Simulation summary

Within PBE, cubic silicon dicarbodiimide [Pn-3m, cubic] is found to have a cell volume per atom of 21.4 Å³/atom.
Fe2NiSi2 [C2/m] was studied in r2SCAN, where its maximum atomic magnetic moment μ_max equals 2.85 μB, its net magnetization equals 0.00 T, its absolute value of the spin polarization at EF equals 0.0 % and its energy change from FM to the most stable non-FM ordering equals -26 meV per magnetic atom.
orthorhombic K3Sc3Zr2O10 [Cmcm, orthorhombic] (compare: mixture) was studied in PBEsol, where its volume calculated with the PBEsol functional equals 15.31 Å³/atom and its E_f (PBEsol) equals -3.087 eV per atom.
Sr4OsO6Cl [P4/mmm] was studied in r2SCAN+rVV10, where its maximum atomic magnetic moment μ_max equals 1.29 μB, its net magnetization equals 0.00 T and its energy change from FM to the most stable non-FM ordering equals -38.1 meV per magnetic atom.
Within HSE06, rhombohedral calcium zirconium borate [R-3, rhombohedral] is found to have a calculated VBM–CBM gap of 6.29 eV.
Within r2SCAN, trigonal Hf6Re2C7 [P-3m1, trigonal] (NM calculation) is found to have a mass per unit volume of 13.73 g/cm3, an E_coh of 7.87 eV per atom and a D(EF) of 0.25 per eV per atom.
tetragonal CaLaMn2Si2 [P4mm, tetragonal] was studied in r2SCAN, where its ΔEf equals -0.55 eV per atom.
Within DD-r2SCANH with spin-orbit coupling, orthorhombic rubidium cyanate [Ama2, orthorhombic] is found to have a calculated VBM–CBM gap of 8.68 eV.
orthorhombic Li2CuTaTe4 [P222, orthorhombic] was studied in r2SCAN+rVV10, where its net magnetic moment μ equals 0.00 μB per atom.
Within HSE06, orthorhombic SrCu2SiSe4 [Ama2, orthorhombic] is found to have a cell volume per atom of 24.8 Å³/atom.
Within PBE, Ba6Nb2O11 [P1] is found to have a ΔEf of -2.78 eV per atom.
orthorhombic Cs2BaS2 [Ibam, orthorhombic] was studied in r2SCAN+rVV10, where its net magnetic moment μ equals 0.00 μB per atom.
Within r2SCAN, La2BiO3Br3 [Pmmn] is found to have a net magnetic moment μ of 0.00 μB per atom.
Within r2SCAN, cubic thallium hafnium chloride [Fm-3m, cubic] is found to have a bulk modulus B of 18 GPa.
RbSrBr3 [R-3c] was studied in r2SCAN, where its cell volume per atom equals 39.9 Å³/atom.
cubic Nb3Ni [Pm-3n, cubic] was studied in r2SCAN, where its bulk modulus B equals 191 GPa.
hexagonal PaSi2 [P6/mmm, hexagonal] was studied in r2SCAN, where its cell volume per atom equals 18.4 Å³/atom.
Within r2SCAN, zircon-type scandium arsenate [I4_1/amd, tetragonal] is found to have a bulk modulus B of 162 GPa.
Within r2SCAN, orthorhombic ScWB4 [Cmmm, orthorhombic] (NM calculation) is found to have a cell volume per atom of 9.1 Å³/atom.
Li2B2S5 [Fmm2] was studied in r2SCAN, where its calculated VBM–CBM gap equals 3.02 eV.
La(BrO)(CO3) [Amm2] was studied in GW (G₀W₀@HSE06), where its calculated VBM–CBM gap equals 5.32 eV.
Within r2SCAN, L21 Ti2MnAl is found to have a calculated VBM–CBM gap of 0.00 eV.
monoclinic MnNbCl6 [C2/c, monoclinic] was studied in r2SCAN+U+rVV10, where its mass per unit volume equals 3.01 g/cm3 and its energy above the convex hull of competing phases equals 41 meV per atom.
In the lab, PbSe (clausthalite, Fm-3m) shows a formation enthalpy of -100 kJ/mol (298.15 K). hexagonal lead(II) selenide [P6_3/m, hexagonal] was studied in PBE, where its ΔEf equals -0.49 eV per atom.
When Li3NbO4 (C2/m) is measured, the volume is 9.48 Å³/atom (300 K, diffraction). Within PBEsol, hexagonal lithium orthoniobate [P6_3mc, hexagonal] is found to have a cell volume per atom of 11.1 Å³/atom.
tetragonal Th2BC2 [I4/mmm, tetragonal] (NM calculation) was studied in r2SCAN, where its mass per unit volume equals 10.34 g/cm3, its E_coh equals 7.11 eV per atom and its D(EF) equals 0.401 per eV per atom.
trigonal K3Bi2(PO4)3 [P-3, trigonal] (element: Bi) was studied in r2SCAN, harmonic, where its lowest Γ-point optical phonon frequency (r2SCAN, negative if imaginary) equals 18 cm^-1, its maximum Γ-point phonon frequency ω_max (r²SCAN, no non-analytic term correction) equals 1161 cm^-1, its softest cell-doubling zone-boundary phonon in r2SCAN (imaginary frequencies given as negative) equals -23 cm^-1, its r²SCAN minimum phonon frequency (negative if imaginary, otherwise set to 0) equals -23 cm^-1 and its phonon cutoff frequency from r2SCAN equals 1171 cm^-1.
hexagonal K4Te2(CO3) [P-6m2, hexagonal] was studied in HSE06, where its calculated Eg (direct) equals 2.08 eV.
K2PdTe2 [Immm] was studied in r2SCAN, where its cell volume per atom equals 32.8 Å³/atom.
cubic CoZn [Pm-3m, cubic] was studied in PBE, where its ΔEf equals 0.05 eV per atom.
cubic RhTe3 [Im-3, cubic] was studied in r2SCAN+rVV10, where its ΔEf equals -0.18 eV per atom.
Within r2SCAN, rhombohedral La2CdSnO6 [R3, rhombohedral] is found to have a cell volume per atom of 14.4 Å³/atom.